Calculations on Ta3AgAu2Zn6 (space group Cmmm, No. 65) with HSE yield a theoretical band gap E_g of 0.00 eV.
Calculations on TaNiGe (space group P-62m, No. 189) with HSE yield a theoretical band gap E_g of 0.00 eV.
Calculations on Mg3SnSe2Te2 (space group R3m, No. 160) with AM05 yield a theoretical band gap E_g of 0.38 eV.
Calculations on TaW4 (space group I4/m, No. 87) with HSE yield a theoretical band gap E_g of 0.00 eV.
Calculations on α-NbPt3 with TM yield a theoretical band gap E_g of 0.00 eV.
As measured, unstrained GeSe (Pnma) has a band gap of 1.2 eV (optical). Calculations on alpha-GeSe (space group Pnma) (+3% biaxial strain in the (001) plane) with HSE yield a theoretical band gap E_g of 1.28 eV.
With HSE, we obtain for ordered LaPt2Ga0.5Al1.5 (space group P-4m2, No. 115) a theoretical band gap E_g of 0.00 eV.
Calculations on ordered Ba0.75Ca0.25S (space group I4/mmm, No. 139) with evGW@r²SCAN yield a theoretical band gap E_g of 3.96 eV.
With r²SCAN, we obtain for ordered La2Sn0.5Si0.5Ge2 (space group P4/m, No. 83) a theoretical band gap E_g of 0.00 eV.
With AM05, we obtain for Ba2RuFeO6 (space group Fm-3m) (+1.5% uniaxial strain along [111]) a theoretical band gap E_g of 0.00 eV.
With BEEF-vdW, we obtain for HfFeAl5 (space group P4/mmm, No. 123) (at 2.5 GPa) a theoretical band gap E_g of 0.00 eV.
With HISS, we obtain for BaPt2Si (space group P6_3/mmc, No. 194) a theoretical band gap E_g of 0.00 eV.
With B3PW91, we obtain for CsCu2P (space group I4_1/amd, No. 141) (at 1 GPa) a theoretical band gap E_g of 2.08 eV.
With GGA-PBEsol, we obtain for Mo3Pt2Cu3 (space group R32, No. 155) a theoretical band gap E_g of 0.00 eV.
In the lab, BaTiO3 (Pm-3m) shows a band gap of 3.41 eV (thermal gap from high-temperature equilibrium conductivity (above 600 C), conductivity minimum vs PO2). Calculations on cubic perovskite BaTiO3 with r²SCAN yield a theoretical band gap E_g of 2.17 eV.
With HISS, we obtain for Ge4Si7C (space group P3m1, No. 156) (-0.75% biaxial strain in the (0001) plane) a theoretical band gap E_g of 0.27 eV.
Calculations on NiSeO3 (space group Pnma) (-3% biaxial strain in the (001) plane) with r²SCAN (remark: not the ground state) yield a theoretical band gap E_g of 2.25 eV.
With LDA, we obtain for Pt3NiS8 (space group R-3m, No. 166) (remark: doubtful: the gap is so narrow that the bands may be crossed or inverted) a theoretical band gap E_g of 0.11 eV.
Calculations on Fe2WCSn (space group P4/mmm, No. 123) with WC yield a theoretical band gap E_g of 0.00 eV.
Calculations on Ta2MoS5Se (space group Cm, No. 8) (+4.5% shear strain between [100] and [010]) with HSE06+D3(BJ) yield a theoretical band gap E_g of 0.00 eV.
With GGA-PBEsol, we obtain for Ba2MnNbO6 (space group Fm-3m, No. 225) (spins ferromagnetic) a theoretical band gap E_g of 0.00 eV.
Calculations on Ag3BiSe4 (space group I-42m, No. 121) (-1.2% biaxial strain in the (001) plane) with MVS yield a theoretical band gap E_g of 0.00 eV.
Calculations on SrRh4P3 (space group P4/mmm, No. 123) with BLYP yield a theoretical band gap E_g of 0.00 eV.
Calculations on C16H14IN3Se2 (space group P1, No. 1) with TASK yield a theoretical band gap E_g of 3.04 eV.
Calculations on a freestanding sheet of GeSeTe with LDA yield a theoretical band gap E_g of 0.00 eV.
Calculations on PtPdV6Si4 (space group Pm, No. 6) (-3% uniaxial strain along [010]) with HSE12s yield a theoretical band gap E_g of 0.00 eV.
With r²SCAN, we obtain for Ba2CuPd3Zn4 (space group C222, No. 21) (+2% uniaxial strain along [100], other dimensions held) a theoretical band gap E_g of 0.00 eV.
Calculations on VCr7 (space group I4/mmm, No. 139) (at 4 GPa) with HSE yield a theoretical band gap E_g of 0.00 eV.
With HSE, we obtain for Ti3V2N4 (space group C2/m, No. 12) (at 16 GPa) a theoretical band gap E_g of 0.00 eV.
When Ba2ZrTiO6 (alloy, Pm-3m) is measured, the band gap is 3.3 eV (diffuse reflectance). Calculations on Ba2ZrTiO6 (space group P4/mmm) with r²SCAN yield a theoretical band gap E_g of 2.23 eV.
With WC, we obtain for PbHgSe2 (space group P3m1, No. 156) a theoretical band gap E_g of 0.38 eV.
Experimentally, unstrained UPd2Si2 (ThCr2Si2 type, I4/mmm) has a band gap of 0 eV (a metal, no gap). With LDA+SOC, we obtain for UPd2Si2 (space group I4/mmm, No. 139) (+3.6% biaxial strain in the (001) plane, other dimensions held) a theoretical band gap E_g of 0.00 eV.